We ran PET-OMAD-S (machine-learned potential) on Al2In2NAs2Sb [Pmm2] and found that its mean atomic volume is 22.5 A^3/atom.
When MoWCO [P3m1] is calculated with PET-OMAD-S (machine-learned potential), the lowest zone-centre optic mode frequency (negative when imaginary) is 69.03 cm^-1.
When unstrained NaFeAs (P4/nmm) is measured, the ordered moment is 0.17 μB (for Fe). When NaFeAs [P4/nmm] (-2% biaxial strain in the (001) plane) is calculated with DFT-PBE, the largest on-site spin moment is 1.687 μ_B, the strain energy is 4.412 meV atom⁻¹ and the half-trace of the in-plane stress tensor (compression negative) is -1.965 GPa.
When MnIrB2P2 [P1] is calculated with DFT-PBE (remark: doubtful), the mean density of states in a window of roughly ±0.2 eV centred on E_F is 0.188 states/eV per atom.